First-principles data

* NbPF (Cmmm): PW91 mean atomic volume 16.6 Å^3/atom
* SrCaHfTiO6 (F-43m): GGA-PBE mean atomic volume 13.0 Å^3/atom
* WC (P63mc): SCAN mean atomic volume 12.5 Å^3/atom; vs measured: WC (P-6m2): volume = 10.32 Å³/atom (diffraction)
* LiRuIn2 (Fm-3m), +3% biaxial strain in the (110) plane: GGA-PBEsol mean atomic volume 17.2 Å^3/atom; vs measured: unstrained LiRuIn2 (Fm-3m): volume = 16.69 Å³/atom (diffraction)
* MgCdSiGeO6 (R3): GGA-PBEsol mean atomic volume 9.5 Å^3/atom
* monoclinic magnesium tungstate, biaxially strained by -2% in the (010) plane: MACE-MPA-0+D3(BJ) (machine-learned potential) mean atomic volume 11.0 Å^3/atom; vs measured: unstrained MgWO4 (P2/c): volume = 11.00 Å³/atom (diffraction)
* NNa2O6Ta (R32): GGA-PBEsol mean atomic volume 14.4 Å^3/atom
* CdMgO4Zn2 (Cm): PET-OMat-S (machine-learned potential) mean atomic volume 13.4 Å^3/atom